Calculated properties

We ran r2SCAN+SOC on Ti3V2C5 [C2/m] and found that its atomic volume is 9.6 Å3/atom.
When a 2D sheet of monoclinic Hf2TiSe4Te2 [C2/m] (2 layers) is calculated with MS0, the work function is 5.06 eV.
When Au5Zn2Ga2 [C2/m] is calculated with GGA-PBEsol (remark: without LO-TO splitting), the highest Γ-point phonon frequency is 189 cm⁻¹.
We ran BEEF-vdW on the (11-20) surface of CaLa2Ir [R-3m] (8.3 Å film) and found that its work function is 3.05 eV.
We ran GGA-PBEsol on orthorhombic MgCdZn2Se4 [Pmm2] and found that its calculated largest eigenvalue gap in the neighborhood of the Fermi level is 1.201 eV and its calculated gap between the highest occupied and lowest unoccupied levels is 1.201 eV.
We ran HSE06 on a (001)-cut slab of TiO2 (about 7 Å thick, with Hf for the outermost Ti) and found that its calculated VBM–CBM gap is 3.67 eV.
We ran optB88-vdW on a (001) film of TlCO2H (about 9 Å thick, with Se for the outermost O) and found that its calculated VBM–CBM gap is 1.92 eV.
When Cu incorporated on the Zn sublattice (site 6 of 6) in monoclinic CdZn3S2Te2 [Cm] (1 in 12) is calculated with MACE-MPA-0+D3(BJ) (machine-learned potential), the energy of substitution is 0.99 eV.
In experiments on undoped Li2O (Fm-3m), the band gap is 8.0 eV. When Re substituting for Li in Li2O [Fm-3m] (3.85% Re) is calculated with PBEsol0 (remark: doubtful), the calculated largest eigenvalue gap in the neighborhood of the Fermi level is 3.213 eV.
When the (110) surface of Ru3B [Cmcm] (5.3 Å film) is calculated with r²SCAN, the density of states within about 0.2 eV of the Fermi energy is 1.026 states/eV per atom.
We ran HSE06 on a (101) film of SrNi2Ga2 (about 12 Å thick (on the ordered crystal's own axes)) and found that its density of states within about 0.2 eV of the Fermi energy is 0.413 states/eV per atom.
When a triclinic V3Mo3Al(010) slab [P-1] (11.3 Å film) is calculated with HSE06, the density of states within about 0.2 eV of the Fermi energy is 0.524 states/eV per atom.
When a tetragonal B4CO4(110) slab [I-4] (8.1 Å film) is calculated with LDA, the VBM depth below vacuum is 7.20 eV.
We ran r²SCAN on an orthorhombic ScAlGe(010) slab [Cmcm] (9.8 Å film) and found that its surface energy γ is 1.36 J m-2.
When a tetragonal MgTiAu4(101) slab [P4/mmm] (12.7 Å film) is calculated with PET-OMAD-S (machine-learned potential), the surface energy γ is 1.65 J m-2.
We ran HSE06 on a monoclinic Cd5ZnO6(010) slab [C2/m] (4.9 Å film) (remark: doubtful) and found that its work function is 5.08 eV.